cristobalite-type GeO2 in P4_12_12, Se_{Ge}, substituted fraction x = 1/8 | PBEsol | theoretical width of the largest electronic gap close to EF: 2.653 eV | theoretical energy of the lowest unoccupied state relative to the highest occupied state: 2.653 eV [experiment: undoped GeO2 (rutile, P42/mnm): band gap 4.68 eV (10 K, optical absorption)]
Rb2CrH5 in P4/mmm, Cd_{Cr}, substituted fraction x = 1/4 | LDA (remark: not the ground state; doubtful) | theoretical width of the largest electronic gap close to EF: 0.887 eV
In3AlP4 in I-42m, neutral Al vacancy, 32-atom cell | DD-r2SCANH (remark: doubtful: the moment doesn't fit the electron count, so bands are partly filled on this k-mesh) | theoretical width of the largest electronic gap close to EF: 1.470 eV | theoretical energy of the lowest unoccupied state relative to the highest occupied state: 0.000 eV | net μ_spin per cell: 0.750 μB | highest spin magnetic moment among all atomic sites: 0.087 μB [experiment: In3AlP4 (alloy, P63mc): band gap 2.05 eV (nanostructure, 300 K, cathodoluminescence)]
4H-ZnS, Nb_{Zn} (site 2 of 2), substituted fraction x = 1/16 | DSH (remark: doubtful) | theoretical width of the largest electronic gap close to EF: 1.503 eV [experiment: undoped ZnS (4H, P63mc): band gap 3.85 eV]
In2AlP2As in Cm | LDA | theoretical width of the largest electronic gap close to EF: 0.739 eV | theoretical energy of the lowest unoccupied state relative to the highest occupied state: 0.739 eV
CaAl2B2O7 in R32, Sn_{Al}, substituted fraction x = 1/8 | HSE06 (remark: doubtful) | theoretical width of the largest electronic gap close to EF: 2.320 eV
Ga5AlN6 in C222, neutral V_{Ga} (site 2 of 3), 24-atom supercell | HSE06 | theoretical width of the largest electronic gap close to EF: 1.123 eV | theoretical energy of the lowest unoccupied state relative to the highest occupied state: 0.000 eV | highest spin magnetic moment among all atomic sites: 0.560 μB
RbLiZnO2 in C2/m | HSE06 | theoretical width of the largest electronic gap close to EF: 3.813 eV | theoretical energy of the lowest unoccupied state relative to the highest occupied state: 3.813 eV
CdAl2SnO6 in R3, neutral V_{Al} (site 1 of 2), 40-atom supercell | TPSS | theoretical width of the largest electronic gap close to EF: 1.838 eV | theoretical energy of the lowest unoccupied state relative to the highest occupied state: 0.124 eV
InAl7P4As4 in Pm, neutral As_{i}, 32-atom supercell | HSE06 | theoretical width of the largest electronic gap close to EF: 0.297 eV | theoretical energy of the lowest unoccupied state relative to the highest occupied state: 0.000 eV
SiGe in P21/m, neutral Ge-on-Si antisite (next to 3 Ge and 1 Si), 48-atom cell | PBEsol | theoretical width of the largest electronic gap close to EF: 0.342 eV | theoretical energy of the lowest unoccupied state relative to the highest occupied state: 0.342 eV [experiment: Si0.5Ge0.5 (alloy, amorphous): optical gap 1.45 eV (film, hydrogenated a-Si,Ge:H, about 50 at.% Ge, glow discharge, Tauc plot)]
CdZnSe2 in C2, Cl substituting for Se (next to 1 Cd and 3 Zn), 1 in 18 | r2SCAN | theoretical width of the largest electronic gap close to EF: 1.264 eV | theoretical energy of the lowest unoccupied state relative to the highest occupied state: 0.000 eV [experiment: undoped CdZnSe2 (alloy, F-43m): band gap 2.1 eV (experimental value quoted from Adachi's 2009 compilation)]
CuCrO2 in Cmcm | HSE06 | theoretical width of the largest electronic gap close to EF: 3.252 eV | theoretical energy of the lowest unoccupied state relative to the highest occupied state: 3.252 eV | highest spin magnetic moment among all atomic sites: 2.577 μB [experiment: CuCrO2 (R-3m): ordered moment 2.8 μB (single crystal, for Cr, 5 K, neutron diffraction); CuCrO2 (R-3m): band gap 3.2 eV]
FeAsO4 in C2 | DD-RSH-CAM | theoretical width of the largest electronic gap close to EF: 7.689 eV | theoretical energy of the lowest unoccupied state relative to the highest occupied state: 7.689 eV | highest spin magnetic moment among all atomic sites: 4.281 μB [experiment: FeAsO4 (P21/c): ordered moment 4.01 μB (for Fe, 4.2 K, time-of-flight neutron powder diffraction)]
Sr4Ti3O10 in I4/mmm, Ga substituting for Ti (site 2 of 2), 16.7% Ga | HSE06 (remark: doubtful: the cells may be in different spin or electronic states, so their differences needn't come from the stated change) | theoretical width of the largest electronic gap close to EF: 2.885 eV [experiment: Sr4Ti3O10 (I4/mmm): band gap 3.39 eV (film, 49.3 nm, in the basal plane, ellipsometry and reflectivity)]
Be2Si2P3As in C2, Sb_{As}, substituted fraction x = 1/6 | HISS | theoretical width of the largest electronic gap close to EF: 1.912 eV | theoretical energy of the lowest unoccupied state relative to the highest occupied state: 1.912 eV
ZnGa2O4 in Imma, Mg_{Zn}, substituted fraction x = 1/4 | r2SCAN | theoretical width of the largest electronic gap close to EF: 2.206 eV | theoretical energy of the lowest unoccupied state relative to the highest occupied state: 2.206 eV
Ga7AlSb8 in Pmm2, neutral V_{Ga} (site 3 of 5), 32-atom supercell | HSE06 | theoretical width of the largest electronic gap close to EF: 0.646 eV | theoretical energy of the lowest unoccupied state relative to the highest occupied state: 0.000 eV
YTlP2Se6 in P2_1 | LDA | theoretical width of the largest electronic gap close to EF: 1.434 eV | theoretical energy of the lowest unoccupied state relative to the highest occupied state: 1.434 eV
CsHgBiF6 in P312, neutral V_{F}, 27-atom supercell | HSE06 | theoretical width of the largest electronic gap close to EF: 1.779 eV | theoretical energy of the lowest unoccupied state relative to the highest occupied state: 1.594 eV | net μ_spin per cell: 1 μB
xilingolite (Pb3Bi2S6), Al_{Pb} (site 3 of 3), x_Al = 8.33% | r2SCAN | theoretical width of the largest electronic gap close to EF: 0.970 eV | theoretical energy of the lowest unoccupied state relative to the highest occupied state: 0.000 eV
CsKCd2Sb2 in P-3m1 | mBEEF | theoretical width of the largest electronic gap close to EF: 0.226 eV | theoretical energy of the lowest unoccupied state relative to the highest occupied state: 0.226 eV
Ga8P5As3 in P1, Sb substituting for As (site 3 of 3), 1 in 6 | revM06 | theoretical width of the largest electronic gap close to EF: 3.188 eV | theoretical energy of the lowest unoccupied state relative to the highest occupied state: 3.188 eV
Mg2Cd2Se3Te in C2, Cu substituting for Cd, 1 in 8 | ωB97X (remark: doubtful) | theoretical width of the largest electronic gap close to EF: 4.970 eV
Sn2TiO4 in P4_2/mbc, As_{Sn}, substituted fraction x = 1/8 | HSE06 (remark: doubtful: a hybrid seldom loses a moment, so this one has probably kept a false state from its start) | theoretical width of the largest electronic gap close to EF: 0.605 eV | theoretical energy of the lowest unoccupied state relative to the highest occupied state: 0.000 eV | net μ_spin per cell: 0.000 μB | highest spin magnetic moment among all atomic sites: 0.190 μB [experiment: Sn2TiO4 (P42/mbc): optical gap 1.5 eV (roughly, the onset of the photovoltage, at an unstated temperature, by surface photovoltage spectroscopy, on a powder)]
Cu2CdGeTe4 in I-42m, Mn substituting for Cu, 1 in 8 | HSE12s (remark: doubtful: the moment doesn't fit the electron count, so bands are partly filled on this k-mesh) | theoretical width of the largest electronic gap close to EF: 0.587 eV | theoretical energy of the lowest unoccupied state relative to the highest occupied state: 0.000 eV | net μ_spin per cell: 4.751 μB | highest spin magnetic moment among all atomic sites: 4.535 μB
Cd5ZnSe4Te2 in Cm, neutral Te vacancy (next to 2 Cd and 2 Zn), 36-atom cell | HSE06 | theoretical width of the largest electronic gap close to EF: 1.441 eV | theoretical energy of the lowest unoccupied state relative to the highest occupied state: 1.441 eV
Hf2TiVO8 in Pmmm, neutral vanadium on the hafnium site (site 2 of 2), 36-atom supercell | N12-SX (remark: doubtful) | theoretical width of the largest electronic gap close to EF: 2.025 eV
InGa3Al2N6 in C222, neutral In_{Ga} (site 2 of 2), 24-atom supercell | DD-r2SCANH | theoretical width of the largest electronic gap close to EF: 3.447 eV | theoretical energy of the lowest unoccupied state relative to the highest occupied state: 3.447 eV
Cd2SnSi2O8 in C2/m, F substituting for O (site 2 of 4), 1 in 16 | HSE06 | theoretical width of the largest electronic gap close to EF: 1.822 eV | theoretical energy of the lowest unoccupied state relative to the highest occupied state: 0.000 eV
InGa6P3As4 in P1 | GW (G0W0@HSE06) | theoretical width of the largest electronic gap close to EF: 1.605 eV | theoretical energy of the lowest unoccupied state relative to the highest occupied state: 1.605 eV
Al3PO7 in R3m, neutral V_{Al}, 33-atom supercell | r2SCANh | theoretical width of the largest electronic gap close to EF: 4.647 eV | theoretical energy of the lowest unoccupied state relative to the highest occupied state: 1.837 eV | net μ_spin per cell: 3 μB | highest spin magnetic moment among all atomic sites: 0.688 μB